First-principles data

PBE predicts that AuGa2 (Fm-3m) (on the lattice of AuAl2) has a D(E) averaged from about 0.2 eV below to about 0.2 eV above EF of 0.297 states/eV per atom and an average electron speed at the Fermi level of 11.40 10⁵ m/s. PBEsol gives LiFeS2 (lithium iron sulfide) (#12) (biaxially strained by -1.5% in the (001) plane) a volume of 13.5 A^3/atom. SevenNet-0 (machine-learned potential) gives MgGeN2 (P21/c) a frequency of the lowest Γ-point optical mode (negative values denote imaginary frequencies) of 116.7 cm^-1. PBEsol gives ordered Hf0.5Zr0.5O2 (#4) (biaxially strained by +1.5% in the (010) plane) a lattice parameter along the a axis of 5.101 Å, a length of lattice vector b of 5.000 Å, a c lattice constant of 5.310 Å, a density of 8.183 g cm⁻³, an avg. NN distance rNN of 2.070 Å and a shortest Zr–neighbor distance in the first coordination shell of 2.052 Å. rev-vdW-DF2 predicts that Sb2Se2Te (#166) has a volume of 28.8 A^3/atom. As measured, Sb2Se2Te (R3m) has a volume of 28.79 Å³/atom (diffraction). PBEsol gives WSnS4 (tungsten tin sulfide) (#65) a density of 5.711 g cm⁻³, an avg. NN distance rNN of 2.404 Å, a lattice parameter along the a axis of 7.993 Å, a length of lattice vector b of 8.067 Å, a c lattice constant of 3.885 Å and a mean distance between the tungsten site and the 6 closest atoms of 2.387 Å. PET-OMat-S (machine-learned potential) gives ZrTaSiGe (Pmn21) a frequency of the lowest Γ-point optical mode (negative values denote imaginary frequencies) of 58.74 cm^-1. LDA gives ordered Al0.5In0.5P (#123) (remark: doubtful) an average electron speed at the Fermi level of 5.687 10⁵ m/s. PBEsol predicts that Li2HOI (#62) (remark: without LO-TO splitting) has a top zone-centre optical mode of 3499 cm^-1. MACE-MPA-0+D3(BJ) (machine-learned potential) predicts that Ca2GaTaN4 (calcium gallium tantalum nitride) (#99) has a C11 of 107.5 GPa, a C12 of 151.3 GPa, a C13 of 72.60 GPa, a C33 of 210.5 GPa and a C44 of 38.12 GPa. GW (G0W0 from PBE) gives hawleyite (cadmium monosulfide) a computed energy gap of 2.00 eV. When it is measured, the band gap is 2.42 eV (sphalerite, 298 K). PBEsol gives FeB-type hafnium monosilicide (#62) (uniaxial strain ε = +1% along [100]) a D(E) averaged from about 0.2 eV below to about 0.2 eV above EF of 0.231 states/eV per atom, an energy relative to the unstrained structure of 0.937 meV per atom and a uniaxial tensile stress (negative in compression) of 1.823 GPa. LDA predicts that YHF (#216) (at p = 8 GPa) (remark: doubtful) has a frequency of the lowest Γ-point optical mode (negative values denote imaginary frequencies) of 369.3 cm^-1. PET-OMat-S (machine-learned potential) predicts that the Fe-Co-Ni compound Fe2Co3Ni3 (#99) has a frequency of the lowest Γ-point optical mode (negative values denote imaginary frequencies) of 148.2 cm^-1. vdW-DF-cx predicts that MoSnS3Se (#156) (remark: doubtful: it includes the strain energy of another functional's geometry) has a formation energy per atom of -0.49 eV atom⁻¹. PBEsol predicts that PtNi7Ge7Si (#8) (biaxially strained by +1.6% in the (001) plane) has a longest Ge bond length in the first coordination shell of 2.838 Å and a perpendicular strain ε⊥ along the (001) normal of -1.768 %. r2SCAN gives molybdenum (Mo) a D(E) averaged from about 0.2 eV below to about 0.2 eV above EF of 0.575 states/eV per atom and an average electron speed at the Fermi level of 8.242 10⁵ m/s. RPBE gives MgZn2Se3 (magnesium zinc selenide) (#44) (uniaxial strain ε = +4.5% along [001]) a computed lowest direct band-gap energy E_dir of 1.475 eV. HSE06 gives Sr2TiMnO6 (strontium titanium manganese oxide) (#123) (remark: not the ground state) a largest atomic spin magnetic moment of 2.784 μB. PBEsol gives ScBi2GaO6 (scandium bismuth gallium oxide) (#146) (in the ScBi2AlO6 lattice) a computed lowest direct band-gap energy E_dir of 3.088 eV. PBEsol gives LaNi5 (P6/mmm) (on the lattice of LuNi5) an avg. NN distance rNN of 2.443 Å and a mean distance between the lanthanum site and the 18 closest atoms of 2.967 Å. PBE gives Mg2CdZn3O6 (magnesium cadmium zinc oxide) (#8) (remark: doubtful: it includes the strain energy of another functional's geometry) a formation energy per atom of -1.73 eV atom⁻¹. HSE06@PBE predicts that AlB2N3 (#186) has a computed lowest direct band-gap energy E_dir of 6.535 eV. PBE0@PBE gives a sheet of Ba3SO6 a computed lowest direct band-gap energy E_dir of 5.154 eV. PBE+D3(BJ) gives AlB3N4 (#12) (at p = 6 GPa) a computed energy gap of 1.70 eV. r2SCAN predicts that MoCoSi4 (P4/mmm) has a computed energy gap of 0.00 eV. SevenNet-0 (machine-learned potential) predicts that CdInAlO4 (cadmium indium aluminum oxide) (#160) has a formation energy per atom of -1.91 eV atom⁻¹. PBEsol predicts that BaSrHfTiO6 (#131) has a density of 6.923 g cm⁻³, an avg. NN distance rNN of 2.154 Å, a lattice parameter along the a axis of 5.689 Å, a c lattice constant of 8.111 Å and a mean distance between the titanium site and the 6 closest atoms of 1.978 Å. vdW-DF2 gives dicobalt germanide (Co2Ge) (#62) (biaxially strained by -2% in the (010) plane) a D(E) averaged from about 0.4 eV below to about 0.4 eV above EF of 0.956 states/eV per atom, a DOS spin polarization near EF of -21.07 % and a largest atomic spin magnetic moment of 0.640 μB. SCAN predicts that the Mg-Ti compound Mg7Ti (#187) has a D(E) averaged from about 0.2 eV below to about 0.2 eV above EF of 0.520 states/eV per atom, a DOS spin polarization near EF of 23.97 % and a largest atomic spin magnetic moment of 1.430 μB. r2SCAN predicts that lead(II) zirconate (PbZrO3) (#38) (biaxially strained by -1.6% in the (001) plane) has a computed lowest direct band-gap energy E_dir of 3.386 eV. r2SCAN gives WGeSi (Cm) a volume of 14.2 A^3/atom.